DFT results

We ran r2SCAN+rVV10 on CsNbCl₃ in #187 and found that its density is 4.06 g/cc, its decomposition energy (negative if stable) is 104 meV/atom and its cohesive energy is 4.08 eV/atom.
We ran r2SCAN+U on Fe(OH)₂F in #9 and found that its volume per atom is 9 Å^3/atom.
We ran HSE06 on KSbS₂ in #9 and found that its calculated energy band gap is 2.4 eV. Measurements on KSbS2 (C2/c) find a band gap of 1.67 eV (polycrystal, 300 K, database entry flagged as not calculated).
When simple cubic elemental phosphorus is calculated with PBE, the formation energy is 0.1 eV/atom. Experiment gives P (red) a formation enthalpy of -17.57 kJ/mol, or -0.1821 eV/atom (298 K, relative to white phosphorus).
When lead monosulfide (PbS) in #146 is calculated with PBE, the density is 4.19 g/cc, the decomposition energy (negative if stable) is 126 meV/atom and the cohesive energy is 3.42 eV/atom. Measurements on PbS (Fm-3m) find a cohesive energy of 574.2 kJ/mol (298.15 K, atomisation enthalpy at 298 K). Measurements on PbS (galena, Fm-3m) find a density of 7.596 g/cm³ (calculated from lattice constants, X-ray cell).
When MnBr2 in C2/m is calculated with r2SCAN+rVV10, the largest atom-resolved magnetic moment is 4.47 Bohr magnetons, the magnetisation μ_0M is 0.00 T and the energy of the lowest non-ferromagnetic order relative to the ferromagnetic state is -34 meV per magnetic atom. As measured, MnBr2 (CdI2 type, P-3m1) has an ordered moment of 5 μB (for Mn).
We ran a test of r2SCAN's magnetic order (no splitting calculated) on Mn2CrSe3 in P63/mcm and found that its HSE06-calculated average altermagnetic (AM) splitting of opposite-spin bands is 0.000 eV.
When lithium tetrathioantimonate (Li₃SbS₄) in #121 is calculated with HSE06, the calculated energy band gap is 3.4 eV.
When Hg₂FeWO₆ in #12 is calculated with r2SCAN+U, the density is 5.58 g/cc.
We ran r²SCAN on NaAl(CO₃)₂ in #148 and found that its net magnetic moment μ is 0.0 Bohr magnetons per atom.
We ran the Bethe-Salpeter equation (on r2SCAN's bands) on Ac2SeF4 in R-3m and found that its lowest singlet exciton binding energy from the Bethe–Salpeter equation is 0.635 eV, its first bright exciton energy above S_1 is 0.000 meV, its total oscillator strength per unit volume of the lowest-energy bright exciton is 3.59 per nm³, its lowest bright exciton oscillator strength for optimally polarised light is 5.4 per nm³ and its singlet–triplet exchange splitting of the lowest exciton is 136.5 meV.
When cubic K2LiAlF6 in Fm-3m (gap: HSE06) is calculated with the Bethe-Salpeter equation (on r2SCAN's bands), the lowest singlet exciton binding energy from the Bethe–Salpeter equation is 1.758 eV, the first bright exciton energy above S_1 is 421 meV, the total oscillator strength per unit volume of the lowest-energy bright exciton is 18.03 per nm³, the lowest bright exciton oscillator strength for optimally polarised light is 18.0 per nm³ and the singlet–triplet exchange splitting of the lowest exciton is 296.1 meV.